At the GGA-PBEsol level, a (11-20) film of BaNiF6 (about 11 Å thick, with Cl for the outermost F) shows a D(E) averaged from about 0.2 eV below to about 0.2 eV above EF of 0.322 states/eV per atom, a spin polarisation in the vicinity of the Fermi level of 75.56 % and a largest local magnetic moment (spin contribution) of 0.840 Bohr magnetons. At the HSE level, a neutral platinum-site vacancy (V_Pt) (site 2 of 2) in Ru5Pt3 (Cmm2, no. 35) (32-atom cell) shows a D(E) averaged from about 0.4 eV below to about 0.4 eV above EF of 0.866 states/eV per atom. At the HISS level, a selenium-for-chlorine substitution (Se_Cl) in SrH12O6Cl2 (P321, no. 150) (1 in 4) (remark: doubtful: the cell isn't fully relaxed) shows a computed largest eigenvalue gap in the neighborhood of the Fermi level of 2.792 eV, a computed E_gap (HOMO-LUMO) of 2.654 eV, a total magnetic moment per cell of 1 Bohr magnetons and a largest local magnetic moment (spin contribution) of 0.539 Bohr magnetons. At the WC level, the (100) surface of Pb2CdSSe2 (I4mm) (8.4 Å film) shows an ionisation energy of 4.81 eV. According to HSE, Ni2AlP (010) (P2_1/c, no. 14) (5.4 Å film) has a computed energy band gap of 0.00 eV. According to HISS, FeCoSi (010) (Pnma, no. 62) (7.4 Å film) (remark: doubtful: it includes the strain energy of another functional's geometry) has a surface formation energy of 0.71 J/m2. According to HSE, Sc4AgZn5 (110) (P4/mmm, no. 123) (6.9 Å film) has a computed energy band gap of 0.00 eV. At the HSE level, neutral zinc on the silver site (Zn_Ag) (site 2 of 3) in SrAg6Zn6 (C2/m, no. 12) (26-atom cell) shows a D(E) averaged from about 0.4 eV below to about 0.4 eV above EF of 0.269 states/eV per atom. At the r²SCAN level, HfTiF6 (Fm-3m) (remark: doubtful: the run may have ended in a false, metastable or unconverged electronic or spin state) shows a D(E) averaged from about 0.4 eV below to about 0.4 eV above EF of 0.474 states/eV per atom and a largest local magnetic moment (spin contribution) of 1.434 Bohr magnetons. According to GGA-PBEsol, Ni3Fe (110) (P4/mmm, no. 123) (3.5 Å film) has a work function Φ of 4.87 eV. At the OFR2 level, CuInO3 (R3m, no. 160) shows a D(E) averaged from about 0.2 eV below to about 0.2 eV above EF of 0.383 states/eV per atom. At the GGA-PBEsol level, Ag2In2SiS6 (Cc, no. 9) shows a computed largest eigenvalue gap in the neighborhood of the Fermi level of 0.823 eV and a computed E_gap (HOMO-LUMO) of 0.823 eV. In experiments on it, the optical gap is 2.06 eV (single crystal, 200 K). At the GGA-PBEsol level, Cd substituting for Mg (10-fold site) in Mg5YPt (Cmcm) (1 in 30) shows a D(E) averaged from about 0.4 eV below to about 0.4 eV above EF of 0.483 states/eV per atom. According to GGA-PBEsol, SrIn6Ga2 (P4/mmm) has a D(E) averaged from about 0.4 eV below to about 0.4 eV above EF of 0.425 states/eV per atom. According to r²SCAN+D3(BJ)-ATM, carbon nitride imide (HC2N3) has a computed direct gap Eg,dir of 5.339 eV. At the r²SCAN+SOC level, Ag9AuSn4 (P1, no. 1) (far pair) shows a D(E) averaged from about 0.4 eV below to about 0.4 eV above EF of 0.297 states/eV per atom. At the HSE12 level, monoclinic indium germanate shows a computed largest eigenvalue gap in the neighborhood of the Fermi level of 4.396 eV and a computed E_gap (HOMO-LUMO) of 4.396 eV. In the lab, it shows a band gap of 4.43 eV. According to vdW-DF3-opt2, InSnAu4Sb2Bi4 (Pm) (remark: doubtful: it includes the strain energy of another functional's geometry) has a ΔEf of -0.01 eV atom⁻¹. According to MEAM (force field), TiCo3 (P6_3/mmc, no. 194) has an atomic volume of 11.6 A^3/atom. Measurements on TiCo3 (Pm-3m) find a volume of 11.38 Å³/atom (diffraction). At the r²SCAN level, BaPt2As (110) (I-42d, no. 122) (5.5 Å film) shows a D(E) averaged from about 0.2 eV below to about 0.2 eV above EF of 0.361 states/eV per atom. At the SCAN level, CdGeO3 (cadmium metagermanate) (R-3c, no. 167) shows a me* of 0.20 m₀. According to GAM, the (100) surface of ScTiTaO6 (P42nm) (7.1 Å film) (remark: doubtful: it includes the strain energy of another functional's geometry) has a surface formation energy of 0.77 J/m2. At the HSE level, a lithium-for-palladium substitution (Li_Pd) (5-fold site) in Ca2RhPd3Ge4 (P-4m2, no. 115) (16.7% Li) shows a D(E) averaged from about 0.4 eV below to about 0.4 eV above EF of 0.336 states/eV per atom. At the HISS level, Ru3NiAl4 (I4/mmm, no. 139) shows a D(E) averaged from about 0.4 eV below to about 0.4 eV above EF of 0.267 states/eV per atom. At the HSE level, TiMo (100) (Pmmn, no. 59) (8.9 Å film) (remark: doubtful: it includes the strain energy of another functional's geometry) shows a surface formation energy of 2.49 J/m2. According to PET-OMAD-S (machine-learned potential), a zinc-for-aluminum substitution (Zn_Al) in MoSi2-type Au2Al (1 in 16) has a ΔE_sub of 0.53 eV. At the r²SCAN level, a neutral radium-site vacancy (V_Ra) in a sheet of RaGa2Br6 (36-atom cell) shows a conduction band minimum below the vacuum level of 6.35 eV. According to GGA-PBEsol, Ti5Co7 (P-3m1, no. 164) has a bulk modulus B of 205 GPa. According to GGA-PBEsol, Sr4Mg3Zn2 (C2/m, no. 12) (remark: without LO-TO splitting) has a highest-frequency Γ mode without LO–TO splitting of 219 1/cm. At the GGA-PBEsol level, Ge3Si2C (11-20) (P3m1, no. 156) (3.7 Å film) shows an ionisation energy of 4.86 eV. According to HSE, a neutral titanium-site vacancy (v_Ti) (site 3 of 4) in Ti4VAl2C3 (R3m, no. 160) (40-atom cell) has a D(E) averaged from about 0.4 eV below to about 0.4 eV above EF of 0.272 states/eV per atom. At the r²SCAN level, the (110) surface of TiV2Mo (F-43m) (8.6 Å film) shows a D(E) averaged from about 0.2 eV below to about 0.2 eV above EF of 1.442 states/eV per atom.